Computed values

At the PBEsol level, monoclinic zirconium oxide (010) (No. 14) (t_film = 5.2 Å) shows an E_vac − E_CBM of 1.56 eV. In experiments on ZrO2 (phase not stated), the electron affinity is 2.4 eV.
According to LDA, a two-dimensional crystal of niobium(IV) selenide (NbSe2) (No. 194) (1L) has a DOS near EF (about ±0.2 eV) of 0.894 states/eV per atom.
According to PBEsol, a neutral vacancy on the hafnium sublattice in hafnium platinum silicide (HfPtSi) (No. 62) (supercell size: 24 atoms, reference: pure elements) (remark: doubtful: it includes the strain energy of another functional's geometry) has an E_form of 4.06 eV.
According to r2SCAN, a neutral vacancy on the scandium sublattice in ordered Sc0.5Ga0.5N (No. 156) (supercell size: 36 atoms, reference: pure elements) has an E_form of 10.06 eV.
At the LDA level, a (010) slab of tantalum niobium oxide (TaNbO5) (No. 11) (t_film = 3.9 Å) (remark: doubtful: it includes the strain energy of another functional's geometry) shows a surface energy of 0.86 J m-2.
At the PBE level, ordered Cd0.5Zn0.5Se0.25S0.75 (No. 42) shows an electron effective mass m* of 0.12 mₑ.
At the HSE06@PBE level, a sheet of InGaSeTe (R3m) (1 layer) (remark: doubtful) shows an E_vac − E_CBM of 3.84 eV.
At the LDA level, rock salt calcia (001) (t_film = 14.5 Å) shows a computed band-gap energy of 3.36 eV. Measurements on bulk CaO (Fm-3m) find a band gap of 7.0 eV.
According to WC, a lead-for-lithium substitution (9-fold site) in α-trilithium antimonide (1-in-18 replacement) has a ΔE_sub of 1.82 eV.
According to r²SCAN+D4, potassium neodymium telluride (KNdTe2) (No. 166) has a highest spin magnetic moment among all atomic sites of 2.745 μB.
At the vdW-DF-cx level, a tantalum-for-niobium substitution in NbWS2Se2 (No. 187) (1-in-4 replacement) shows a DOS near EF (about ±0.4 eV) of 0.392 states/eV per atom.
At the LDA level, ordered Sn0.5Ge0.5 (No. 164) shows a DOS near EF (about ±0.4 eV) of 0.095 states/eV per atom.
At the r2SCAN level, the (100) surface of CoPdSi2 (P21) (4.6 Å film) shows a DOS near EF (about ±0.2 eV) of 0.490 states/eV per atom.
According to PBE+D3(BJ), a two-dimensional crystal of HfSnS2Se2 (No. 10) (1L) (remark: doubtful) has a WF of 6.09 eV.
At the r2SCAN level, the (010) surface of W2MoGeSi5 (Cm) (9.1 Å film) shows a DOS near EF (about ±0.2 eV) of 0.482 states/eV per atom.
According to HSE03, a (11-20) slab of silver hydrogen fluoride (AgHF2) (No. 166) (t_film = 7.4 Å) has a computed Eg (direct) of 3.598 eV.
According to r2SCAN, a (110) slab of aluminium antimonide (AlSb) (No. 216) (t_film = 11.0 Å) has a ⟨dNN⟩ of 2.660 Å, a height difference between the highest and lowest nuclei in the film of 9.240 Å and a minimum interatomic distance of 2.639 Å.
According to optB88-vdW, ordered BiSbS1.5Se1.5 (No. 6) (remark: doubtful: it includes the strain energy of another functional's geometry) has a formation energy per atom of -0.37 eV per atom.
According to LDA, fluorite-type cobalt disilicide (110) (t_film = 7.5 Å) has a WF of 5.20 eV. As measured, CoSi2 (Fm-3m) has a work function of 4.4 eV (approximate mid-value of reported values).
According to PBEsol, manganese platinum antimonide (MnPtSb) (No. 216) has a DOS near EF (about ±0.4 eV) of 0.314 states/eV per atom, a spin polarisation near the Fermi level of 66.92 % and a highest spin magnetic moment among all atomic sites of 3.763 μB. Experimentally, it has an ordered moment of 4.02 μB (half-Heusler, for Mn, spin moment only, XMCD sum rules).
According to HSE06+D3(BJ), a silicon-for-arsenic substitution (next to 4 In) in In5AlP4As2 (No. 156) (1-in-8 replacement) (remark: doubtful) has a net spin magnetic moment per cell of 0.000 μB and a highest spin magnetic moment among all atomic sites of 0.000 μB.
According to PBE, ordered Hg0.5Mg0.5Se0.5Te0.5 (11-20) (No. 160) (t_film = 6.7 Å) has a computed band-gap energy of 1.38 eV.
According to PBE, a neutral vacancy on the silver sublattice (site 2 of 2) in LiAg intermetallic (No. 156) (simulation box of 36 atoms) has an average displacement of first-nearest-neighbor atoms away from the defect site of -0.034 Å and a greatest distance moved by any host atom of 0.053 Å.
At the PBE level, CsTlAgTiF6 (No. 216) shows a ⟨dNN⟩ of 2.276 Å.
At the r2SCAN level, a (11-20) slab of lithium tin arsenide (LiSn2As2) (No. 166) (t_film = 4.0 Å) shows a WF of 4.19 eV.
At the r2SCAN level, In2Te5 (Cmc21) shows a computed band-gap energy of 0.75 eV.
According to HSE06@PBE, a two-dimensional crystal of ordered In0.5Ga0.5S (No. 160) (2 ML) (remark: doubtful) has an E_vac − E_CBM of 4.53 eV.
At the PET-OMat-S (machine-learned potential) level, FeCoB2 (Pmn21) (remark: without LO-TO splitting) shows a top zone-centre optical mode of 730 1/cm.
According to MACE-MPA-0 (machine-learned potential), a neutral vacancy on the carbon sublattice (site 3 of 5) in germanium carbide (GeC) (No. 156) (in the carbon-rich limit, using a cell of 30 atoms) has an E_form of 1.39 eV.
According to PBE, an aluminum-for-indium substitution in yttrium scandium indium nitride (YScInN3) (No. 44) (1-in-5 replacement) has a ΔE_sub of -1.98 eV.
According to PET-OMat-S (machine-learned potential), Co2PBr (No. 187) has an atomic volume of 14.4 Å³/atom.
According to PBE, ordered Cd0.5Zn0.5SnO3 (No. 146) has a unit-cell edge length a of 5.478 Å, a c of 14.70 Å, a density ρ of 6.665 g cm⁻³, a ⟨dNN⟩ of 2.088 Å and an average nearest-neighbor distance around Sn (CN = 6) of 2.112 Å.